{"compound": "orthorhombic Pb3MgSeTe3", "space_group": "No. 38", "method": "HLE16", "orientationally averaged electronic relative permittivity εr,∞": 11.86, "direction-averaged n(0)": 3.444}
{"compound": "monoclinic K2TlInO4", "space_group": "No. 10", "method": "LDA", "orientationally averaged electronic relative permittivity εr,∞": 4.455, "direction-averaged n(0)": 2.111}
{"compound": "CaSnO3", "space_group": "R-3", "method": "r2SCAN", "orientationally averaged electronic relative permittivity εr,∞": 3.579, "direction-averaged n(0)": 1.892}
{"compound": "triclinic ZnGa2STe3", "space_group": "No. 1", "method": "r2SCAN", "orientationally averaged electronic relative permittivity εr,∞": 8.193, "direction-averaged n(0)": 2.862}
{"compound": "ScSbS2", "space_group": "P1", "method": "PBEsol", "remark": "doubtful", "orientationally averaged electronic relative permittivity εr,∞": 11.02, "direction-averaged n(0)": 3.320}
{"compound": "Li3TaSSe3", "space_group": "R3m", "method": "SG4", "orientationally averaged electronic relative permittivity εr,∞": 3.272, "direction-averaged n(0)": 1.809, "ne − no": -0.028}
{"compound": "AuAlS2", "space_group": "C2/c", "system": "+0.75% biaxial strain in the (001) plane", "method": "PBEsol", "remark": "doubtful", "orientationally averaged electronic relative permittivity εr,∞": 9.168, "direction-averaged n(0)": 3.028}
{"compound": "tetragonal Cd2GeSe4", "space_group": "No. 121", "method": "r2SCAN", "orientationally averaged electronic relative permittivity εr,∞": 6.141, "direction-averaged n(0)": 2.478}
{"compound": "tetragonal Na2ZnGeTe4", "space_group": "No. 82", "method": "PBEsol", "remark": "doubtful", "orientationally averaged electronic relative permittivity εr,∞": 7.620, "direction-averaged n(0)": 2.760}
{"compound": "orthorhombic BaO4IBr", "space_group": "No. 41", "method": "SOGGA", "orientationally averaged electronic relative permittivity εr,∞": 3.838, "direction-averaged n(0)": 1.959}
{"compound": "tetragonal zinc molybdate", "space_group": "No. 88", "method": "r2SCAN", "orientationally averaged electronic relative permittivity εr,∞": 4.896, "direction-averaged n(0)": 2.213, "ne − no": -0.186}
{"compound": "monoclinic Rb2SrPb2Se4", "space_group": "No. 12", "method": "PBEsol", "remark": "doubtful", "orientationally averaged electronic relative permittivity εr,∞": 6.391, "direction-averaged n(0)": 2.528}
{"compound": "rhombohedral SrCaZrPbO6", "space_group": "No. 146", "method": "r2SCAN", "orientationally averaged electronic relative permittivity εr,∞": 4.544, "direction-averaged n(0)": 2.132, "ne − no": -0.042}
{"compound": "cubic Rb2CaMgF6", "space_group": "No. 225", "method": "AK13", "orientationally averaged electronic relative permittivity εr,∞": 1.970, "direction-averaged n(0)": 1.403, "ne − no": 0.000}
{"compound": "rhombohedral Lu2BiSbO6", "space_group": "No. 146", "method": "AK13", "orientationally averaged electronic relative permittivity εr,∞": 3.716, "direction-averaged n(0)": 1.928, "ne − no": -0.064}
{"compound": "rhombohedral MgCd2ZnTe4", "space_group": "No. 160", "method": "PBEsol", "remark": "doubtful", "orientationally averaged electronic relative permittivity εr,∞": 8.102, "direction-averaged n(0)": 2.846}
{"compound": "tetragonal Ti2PdPtGe2", "space_group": "No. 115", "method": "PBEsol", "remark": "doubtful", "orientationally averaged electronic relative permittivity εr,∞": 20.30, "direction-averaged n(0)": 4.506}
{"compound": "rhombohedral Ba3SiSeS3O", "space_group": "No. 160", "method": "AK13", "orientationally averaged electronic relative permittivity εr,∞": 3.840, "direction-averaged n(0)": 1.960, "ne − no": -0.174}
{"compound": "orthorhombic Cd2MgSeTe2", "space_group": "No. 44", "method": "PBEsol", "remark": "doubtful", "orientationally averaged electronic relative permittivity εr,∞": 7.571, "direction-averaged n(0)": 2.752}
{"compound": "tetragonal Ca4BiS2I", "space_group": "No. 139", "method": "r2SCAN+D4", "orientationally averaged electronic relative permittivity εr,∞": 6.131, "direction-averaged n(0)": 2.476}
{"compound": "β-digallium triselenide", "system": "+4.5% biaxial strain in the (010) plane", "method": "PBEsol", "remark": "doubtful", "orientationally averaged electronic relative permittivity εr,∞": 8.301, "direction-averaged n(0)": 2.881, "experiment": "unstrained Ga2Se3 (F-43m): refractive index = 2.7 (Wemple-DiDomenico fit to the index from reflectance below the gap); unstrained Ga2Se3 (phase not stated): electronic permittivity = 8.9"}
{"compound": "orthorhombic Lu3ScSe3O4", "space_group": "No. 38", "method": "r2SCAN", "remark": "doubtful: the k-mesh, or the interpolation on it, may be too coarse", "orientationally averaged electronic relative permittivity εr,∞": 16.38}
{"compound": "PbZnHg2S4", "space_group": "I-42m", "method": "r2SCAN", "orientationally averaged electronic relative permittivity εr,∞": 7.261, "direction-averaged n(0)": 2.695}
{"compound": "orthorhombic BaCaHgF6", "space_group": "No. 44", "method": "r2SCAN+D4", "orientationally averaged electronic relative permittivity εr,∞": 2.574, "direction-averaged n(0)": 1.604}
{"compound": "monoclinic Na2LiO3", "space_group": "No. 8", "method": "r2SCAN+D3(BJ)", "orientationally averaged electronic relative permittivity εr,∞": 2.393, "direction-averaged n(0)": 1.547}
{"compound": "tetragonal Rb5CuO2Te", "space_group": "No. 123", "method": "PBEsol", "remark": "doubtful", "orientationally averaged electronic relative permittivity εr,∞": 3.542, "direction-averaged n(0)": 1.882}
{"compound": "orthorhombic Rb3TaSe2Po2", "space_group": "No. 42", "method": "r2SCAN+D3(BJ)-ATM", "orientationally averaged electronic relative permittivity εr,∞": 4.373, "direction-averaged n(0)": 2.091}
{"compound": "orthorhombic Na3SbS2Se2", "space_group": "No. 42", "method": "r2SCAN+D3(BJ)-ATM", "orientationally averaged electronic relative permittivity εr,∞": 4.849, "direction-averaged n(0)": 2.202}
{"compound": "AgAu2PS4", "space_group": "I-42m", "method": "r2SCAN", "remark": "doubtful", "orientationally averaged electronic relative permittivity εr,∞": 9.711, "direction-averaged n(0)": 3.116}
{"compound": "tetragonal Li2RaPbSe4", "space_group": "No. 121", "method": "PBEsol", "remark": "doubtful", "orientationally averaged electronic relative permittivity εr,∞": 7.358, "direction-averaged n(0)": 2.713}
{"compound": "orthorhombic TlIn4I4Br", "space_group": "No. 71", "method": "r2SCAN", "orientationally averaged electronic relative permittivity εr,∞": 6.427, "direction-averaged n(0)": 2.535}
{"compound": "In2SiGeO7", "space_group": "P21", "method": "PBEsol", "orientationally averaged electronic relative permittivity εr,∞": 3.769, "direction-averaged n(0)": 1.941}